Computed values

formula; space group; case; theory; volume [A^3/atom]; measured
Mg₄Co₈Al₃Si; Pm3̄m; -; DFT (r2SCAN); 11.9; -
K₄WO₅; I4; ε_biax = +1% in the (110) plane; DFT (PBEsol); 17.7; -
Ba2OsBiO6; R-3; -; DFT (PBEsol); 15.2; -
RuNi₂Al₃; P3̄m1; ε_biax = -0.75% in the (112̄0) plane; hybrid DFT (HSE06); 12.1; -
Sn2GeSiN4; I-4; -; PET-OMAD-S (machine-learned potential); 13.7; -
Ga₃In₃P₂Sb₄; Cm; -; DFT (PBEsol); 28.3; -
C11b Cr₂Al; I4/mmm; under uniaxial strain of +1.5% in the [001] direction; DFT (PBEsol); 12.3; -
LuAlTa₂N₄O₂; Fmm2; -; DFT (PBEsol); 12.1; -
BaLu2PdO5; P4/mbm; -; SevenNet-0 (machine-learned potential); 13.6; -
h-BN; -; -; GFN1-xTB (tight binding); 9.2; volume = 9.04 Å³/atom (diffraction)
Ta₂WMo₆; C2/m; under uniaxial strain of +2% in the [001] direction; hybrid DFT (HSE06); 16.1; -
C₄H₄Cl₂HgN₂O; P2₁/c; -; r2SCAN+D3(BJ); 13.1; volume = 13.60 Å³/atom (295 K, diffraction)
Ag₃PTe₂S₂; Pc; -; DFT (PBEsol); 25.1; -
MnCoHfSi₂; I4̄m2; -; DFT (PBEsol); 13.4; -
Mg₂NCl; P6̄m2; -; rev-vdW-DF2; 18.4; -
KCdCrBr₆; P312; -; SevenNet-l3i5 (machine-learned potential); 34.6; -